First-principles data

Formula; Space group; experimental value; Theory; Result
tetragonal TiCuGa₂; P4/mmm; -; DFT (r2SCAN); "phonon-limited resistivity at room temperature along the most conductive direction (r2SCAN) 10.13 μΩ cm; resistivity anisotropy ρ_max/ρ_min (r2SCAN) 1.44; resistivity due to phonon scattering at 77 K, calculated with Ziman's formula 1.73 μΩ cm; temperature coefficient of the phonon-limited resistivity at room temperature in r2SCAN 0.37 % per K; τ_Drude (300 K, r2SCAN) 16.9 fs; r2SCAN plasma frequency 4.77 eV"
cubic Sc₃BSb; Pm3̄m; -; DFT (r2SCAN); "phonon-limited resistivity at room temperature along the most conductive direction (r2SCAN) 37.06 μΩ cm; resistivity anisotropy ρ_max/ρ_min (r2SCAN) 1; phonon-limited resistivity at 77 K from the Ziman formula (r2SCAN) 4.79 μΩ cm; temperature coefficient of the phonon-limited resistivity at room temperature in r2SCAN 0.38 % per K; Drude relaxation time at room temperature 14.6 fs; r2SCAN plasma frequency 3.01 eV"
rhombohedral Li₂LaAl₄; R3̄m; -; DFT (r2SCAN); "phonon-limited resistivity at room temperature along the most conductive direction (r2SCAN) 31.35 μΩ cm; resistivity anisotropy ρ_max/ρ_min (r2SCAN) 1.01; phonon-limited resistivity at 77 K from the Ziman formula (r2SCAN) 5.14 μΩ cm; temperature coefficient of the phonon-limited resistivity at room temperature in r2SCAN 0.367 % per K; τ_Drude (300 K, r2SCAN) 11.1 fs; r2SCAN plasma frequency 3.75 eV"
BaCd5; P6/mmm; -; DFT (r2SCAN); "phonon-limited resistivity at room temperature along the most conductive direction (r2SCAN) 18.46 μΩ cm; resistivity anisotropy ρ_max/ρ_min (r2SCAN) 1.64; phonon-limited resistivity at 77 K from the Ziman formula (r2SCAN) 5.71 μΩ cm; temperature coefficient of the phonon-limited resistivity at room temperature in r2SCAN 0.339 % per K; τ_Drude (300 K, r2SCAN) 7.7 fs; r2SCAN plasma frequency 5.04 eV"
tetragonal ThRhPd₂; P4/mmm; -; DFT (r2SCAN); "phonon-limited resistivity at room temperature along the most conductive direction (r2SCAN) 10.39 μΩ cm; resistivity anisotropy ρ_max/ρ_min (r2SCAN) 1.17; phonon-limited resistivity at 77 K from the Ziman formula (r2SCAN) 2.21 μΩ cm; temperature coefficient of the phonon-limited resistivity at room temperature in r2SCAN 0.35 % per K; Drude relaxation time at room temperature 18.4 fs; r2SCAN plasma frequency 4.81 eV"
hexagonal Zr₆MoSb₂; P6̄2m; -; DFT (r2SCAN); "phonon-limited resistivity at room temperature along the most conductive direction (r2SCAN) 77.89 μΩ cm; resistivity anisotropy ρ_max/ρ_min (r2SCAN) 2.87; phonon-limited resistivity at 77 K from the Ziman formula (r2SCAN) 24.82 μΩ cm; temperature coefficient of the phonon-limited resistivity at room temperature in r2SCAN 0.352 % per K; τ_Drude (300 K, r2SCAN) 5.9 fs; r2SCAN plasma frequency 2.46 eV"
MnP-type NiSi; -; plasma energy = 3.8 eV (Drude fit to optical constants); DFT (r2SCAN); "phonon-limited resistivity at room temperature along the most conductive direction (r2SCAN) 8.89 μΩ cm; resistivity anisotropy ρ_max/ρ_min (r2SCAN) 1.08; resistivity due to phonon scattering at 77 K, calculated with Ziman's formula 1.02 μΩ cm; temperature coefficient of the phonon-limited resistivity at room temperature in r2SCAN 0.392 % per K; τ_Drude (300 K, r2SCAN) 18.0 fs; r2SCAN plasma frequency 5.41 eV"
cubic Li₂PtGa; F4̄3m; -; DFT (r2SCAN); phonon-limited resistivity at room temperature along the most conductive direction (r2SCAN) 8.71 μΩ cm
orthorhombic SrAg₂; Imma; -; DFT (r2SCAN); "phonon-limited resistivity at room temperature along the most conductive direction (r2SCAN) 8.10 μΩ cm; resistivity anisotropy ρ_max/ρ_min (r2SCAN) 1.67; phonon-limited resistivity at 77 K from the Ziman formula (r2SCAN) 2.18 μΩ cm; temperature coefficient of the phonon-limited resistivity at room temperature in r2SCAN 0.343 % per K; τ_Drude (300 K, r2SCAN) 23.1 fs; r2SCAN plasma frequency 4.56 eV"
NaLaCu2P2; P-3m1; -; DFT (r2SCAN); phonon-limited resistivity at room temperature along the most conductive direction (r2SCAN) 33.97 μΩ cm
hexagonal Th₃NiGa₂Al₃; P6̄2m; -; DFT (r2SCAN); "phonon-limited resistivity at room temperature along the most conductive direction (r2SCAN) 62.19 μΩ cm; resistivity anisotropy ρ_max/ρ_min (r2SCAN) 1.26; phonon-limited resistivity at 77 K from the Ziman formula (r2SCAN) 11.15 μΩ cm; temperature coefficient of the phonon-limited resistivity at room temperature in r2SCAN 0.36 % per K; Drude relaxation time at room temperature 9.0 fs; r2SCAN plasma frequency 2.86 eV"
hexagonal Au₃Cd; P6₃/mmc; -; DFT (r2SCAN); "phonon-limited resistivity at room temperature along the most conductive direction (r2SCAN) 5.23 μΩ cm; resistivity anisotropy ρ_max/ρ_min (r2SCAN) 1.47; phonon-limited resistivity at 77 K from the Ziman formula (r2SCAN) 1.51 μΩ cm; temperature coefficient of the phonon-limited resistivity at room temperature in r2SCAN 0.339 % per K; τ_Drude (300 K, r2SCAN) 11.5 fs; r2SCAN plasma frequency 7.99 eV"
tetragonal ThIr₂B₂C; I4/mmm; -; DFT (r2SCAN); "phonon-limited resistivity at room temperature along the most conductive direction (r2SCAN) 16.26 μΩ cm; resistivity anisotropy ρ_max/ρ_min (r2SCAN) 1.1; phonon-limited resistivity at 77 K from the Ziman formula (r2SCAN) 2.24 μΩ cm; temperature coefficient of the phonon-limited resistivity at room temperature in r2SCAN 0.41 % per K; τ_Drude (300 K, r2SCAN) 16.8 fs; r2SCAN plasma frequency 4.09 eV"
L12 ScIn₃; -; -; DFT (r2SCAN); "phonon-limited resistivity at room temperature along the most conductive direction (r2SCAN) 15.17 μΩ cm; resistivity anisotropy ρ_max/ρ_min (r2SCAN) 1; phonon-limited resistivity at 77 K from the Ziman formula (r2SCAN) 2.77 μΩ cm; temperature coefficient of the phonon-limited resistivity at room temperature in r2SCAN 0.35 % per K; τ_Drude (300 K, r2SCAN) 8.2 fs; r2SCAN plasma frequency 6.27 eV"
orthorhombic Ca₂GaGe; Amm2; -; DFT (r2SCAN); phonon-limited resistivity at room temperature along the most conductive direction (r2SCAN) 15.77 μΩ cm
ThCr2Si2-type SrCo₂Si₂; -; -; DFT (r2SCAN); "phonon-limited resistivity at room temperature along the most conductive direction (r2SCAN) 12.13 μΩ cm; resistivity anisotropy ρ_max/ρ_min (r2SCAN) 1.45; phonon-limited resistivity at 77 K from the Ziman formula (r2SCAN) 2.02 μΩ cm; temperature coefficient of the phonon-limited resistivity at room temperature in r2SCAN 0.385 % per K; τ_Drude (300 K, r2SCAN) 23.4 fs; r2SCAN plasma frequency 3.70 eV"